Calculated properties

Calculations on Ga₃Al₃AsSb₅ in Pm, #6 with PBEsol yield a calculated widest band gap in the vicinity of the Fermi level of 0.279 eV and a calculated occupied-unoccupied gap of 0.279 eV.
With HSE06, we obtain for tricobalt boride in I4̄2m, #121 an electronic DOS in a window of about ±0.4 eV centered on the Fermi energy of 0.179 states/eV per atom, a spin polarization P close to the Fermi level of 4.14 % and a largest single-site spin moment (m_max) of 1.926 μB. When Co3B (Pnma) is measured, the ordered moment is 1.116 μB (for Co, saturation magnetization).
With r2SCAN, we obtain for a neutral V_Li center in LiScTi₂O₆ in Pmc2₁, #26 (40-atom supercell, referenced to the pure elements) a defect formation energy of 5.26 eV.
Calculations on a (001) slab of Ti₅Ru₆As (~13 Å thick, indexed on the ordered crystal's axes, outermost Ti replaced by Hf) with HSE06 yield an electronic DOS in a window of about ±0.2 eV centered on the Fermi energy of 0.385 states/eV per atom.
Calculations on the HfTa₂Mn₃ (110) surface in P4/mmm, #123 (6.5 Å slab) with HSE06 yield a workfunction of 4.57 eV.
Calculations on MoVSe₂Te₂ in P6̄m2, #187 with rev-vdW-DF2 yield an electronic DOS in a window of about ±0.4 eV centered on the Fermi energy of 0.526 states/eV per atom, a spin polarization P close to the Fermi level of -19.27 % and a largest single-site spin moment (m_max) of 0.744 μB.
Calculations on the ScHfNi (001) surface in Pnma, #62 (7.6 Å slab) with r2SCAN yield a calculated E_gap of 0.00 eV.
With r2SCAN, we obtain for a neutral Mg-on-Sc antisite in MgSc2Sn in P4/mmm (32-atom cell) an electronic DOS in a window of about ±0.4 eV centered on the Fermi energy of 0.851 states/eV per atom.
Calculations on a Cs_Ba center (11-fold site) in orthorhombic barium disilicide (6.25% Cs substitution) with HSE06 yield a calculated widest band gap in the vicinity of the Fermi level of 1.281 eV and a calculated occupied-unoccupied gap of 0.000 eV. In the lab, undoped BaSi2 (Pnma) shows a band gap of 1.3 eV.
With mBEEF, we obtain for Li4SrAs2 in R-3m a hole effective mass mh* harmonically averaged over directions of 0.422 m_0.
With r2SCAN, we obtain for a neutral Sc vacancy (6-fold site) in Sc3BC3 in P4/mmm (28-atom cell) a mean outward displacement of first-shell atoms from the defect site of 0.129 angstrom and a largest displacement magnitude among host-lattice atoms of 0.186 angstrom.
Calculations on a neutral V_P center (site 5 of 5) in In₆AlP₅Sb₂ in R3m, #160 (supercell of 42 atoms) with PBEsol (remark: doubtful) yield a net μ_spin per cell of 0.339 μB and a largest single-site spin moment (m_max) of 0.049 μB.
Calculations on a La_Zr center in ZrWMo₂S₈ in P3m1, #156 (site fraction 1/4) with HISS yield an electronic DOS in a window of about ±0.4 eV centered on the Fermi energy of 0.084 states/eV per atom.
With r2SCAN, we obtain for ordered InP₀.₅As₀.₅ in P4/mmm, #123 an electronic DOS in a window of about ±0.2 eV centered on the Fermi energy of 0.513 states/eV per atom and a mean Fermi speed of 6.580 10⁵ m/s.
With HSE12s, we obtain for Sc₅SiTe₄ in I4/m, #87 a calculated E_gap of 0.00 eV.
With r²SCAN+rVV10, we obtain for FGT in P6₃/mmc, #194 an electronic DOS in a window of about ±0.4 eV centered on the Fermi energy of 0.500 states/eV per atom, a spin polarization P close to the Fermi level of -3.55 % and a largest single-site spin moment (m_max) of 2.825 μB. Experimentally, it has an ordered moment of 1.625 μB (for Fe, saturation moment per Fe at 0 K).
With r²SCAN+D3(BJ)-ATM, we obtain for the CaAg₂SnS₄ (100) surface in I4̄2m, #121 (9.2 Å slab) an ionization energy of 5.81 eV.
Calculations on a neutral V_Mn center in NaMnSi₂O₆ pyroxene (supercell of 40 atoms) with r²SCAN+rVV10 yield a net μ_spin per cell of 9 μB and a largest single-site spin moment (m_max) of 2.606 μB.
With DD-r²SCANH, we obtain for Mg3Cd3S5Te in Cm a calculated widest band gap in the vicinity of the Fermi level of 2.864 eV and a calculated occupied-unoccupied gap of 2.864 eV.
With r2SCAN, we obtain for the Y₆MnSn₂ (101̄0) surface in P6̄2m, #189 (20.9 Å slab) a net magnetization of 0.01 Bohr magnetons per atom.
Calculations on the (11-20) surface of RaPbTeO6 in P312 (5.5 Å film) with PET-MAD-S 1.6 (machine-learned potential) yield an E_surf of 0.97 J/m².
Calculations on Ti₁₀PdPt in C2/m, #12 with r2SCAN yield a formation energy per atom of -0.28 eV/atom.
Calculations on Fe2CoPd in P4/mmm with optB88-vdW yield an electronic DOS in a window of about ±0.4 eV centered on the Fermi energy of 0.893 states/eV per atom, a spin polarization P close to the Fermi level of -62.64 % and a largest single-site spin moment (m_max) of 2.912 μB.
With r²SCAN+SOC, we obtain for the ordered PbSe₀.₈Te₀.₂ (100) surface in I4/mmm, #139 (8.7 Å slab) (remark: doubtful: it includes the strain energy of another functional's geometry) an E_surf of 0.23 J/m².